First-principles data

According to WC, a sheet of Si3H (with Cl for the outermost H) has a calculated bandgap energy of 0.9 eV. According to DFT (r2SCAN), NiO (Fm-3m, no. 225) (remark: not the ground state; doubtful) has a max. atomic spin moment ms of 1.686 μB. Measurements on it find an ordered moment of 1.9 μB (rhombohedrally distorted rocksalt, antiferromagnetic, for Ni, 7.7 K, neutron powder diffraction). According to vdW-DF-C09, the (010) surface plane of MgAgN (Pnma, no. 62) (slab thickness = 3.6 Å) (remark: doubtful) has a density of states N(E) averaged over approximately EF ± 0.2 eV of 0.238 states/eV per atom. According to hybrid DFT (HSE06), the (11-20) surface plane of wurtzite HgSe (slab thickness = 8.9 Å) has a calculated smallest direct gap of 1.544 eV. When bulk HgSe (F-43m) is measured, the band gap is 0.0 eV (zero-gap material). At the DFT-PBEsol level, the (10-10) surface plane of Hf2TiC3 (P-3m1, no. 164) (slab thickness = 11.1 Å) shows a work function φ of 3.6 eV. According to DFT-PBE, substitutional Sb on the Si site in tetragonal MoSi2 (substituted fraction x = 1/18) has a ΔE_sub of 2.4 eV. According to PBEsol+D3(BJ), the (11-20) surface plane of ordered Hg0.2Zn0.8S (R3m, no. 160) (slab thickness = 5.8 Å) (remark: doubtful: it includes the strain energy of another functional's geometry) has a γ_surf of 0.8 J/m^2. According to DFT-PBEsol, substitutional Fe on the Pt site in Sr4PtO6 (R-3c, no. 167) (substituted fraction x = 1/4) has a calculated maximum bandgap in the neighbourhood of the Fermi energy of 0.730 eV and a calculated energy of the lowest unoccupied state relative to the highest occupied state of 0.136 eV. At the DFT-PBEsol level, the (11-20) surface plane of ordered Cd0.5Zn0.5S0.5Se0.5 (R3m, no. 160) (slab thickness = 8.1 Å) shows an ionization potential of 5.9 eV. According to DFT (LDA), the (110) surface plane of GeNiSi (F-43m, no. 216) (slab thickness = 3.9 Å) has a density of states N(E) averaged over approximately EF ± 0.2 eV of 0.411 states/eV per atom. According to r2SCANh, a neutral P vacancy (next to 3 Al and 1 In) in InAl2P2As (P3m1, no. 156) (24-atom supercell) has a calculated energy of the lowest unoccupied state relative to the highest occupied state of 0.000 eV. At the PBE0@PBE level, a neutral O vacancy (4-fold site) in o-HfO2 (Pca21, no. 29) (24-atom supercell) shows a calculated maximum bandgap in the neighbourhood of the Fermi energy of 3.180 eV and a calculated energy of the lowest unoccupied state relative to the highest occupied state of 2.968 eV. Experiment gives undoped HfO2 (phase not stated) a band gap of 5.6 eV. At the DFT-PBEsol level, the (11-20) surface plane of Si3C (R3m, no. 160) (slab thickness = 4.9 Å) shows a work function φ of 5.1 eV. At the PBE+D3(BJ) level, an atomically thin sheet of Sb2SeTe2 (R3m, no. 160) (1-layer slab) shows a mean distance to the closest neighbouring atom of 2.942 Å, a thickness d from the bottommost to the topmost atom of 7.278 Å and a lattice parameter a of 4.151 Å. At the LDA+SOC level, an atomically thin sheet of PtS2 (P-3m1, no. 164) (3-layer-thick film) shows an ionization potential of 5.6 eV. At the PET-OMat-S+D3(BJ) (machine-learned potential) level, the (100) surface plane of α-PbO2 (Pbcn, no. 60) (slab thickness = 5.1 Å) shows a γ_surf of 1.2 J/m^2.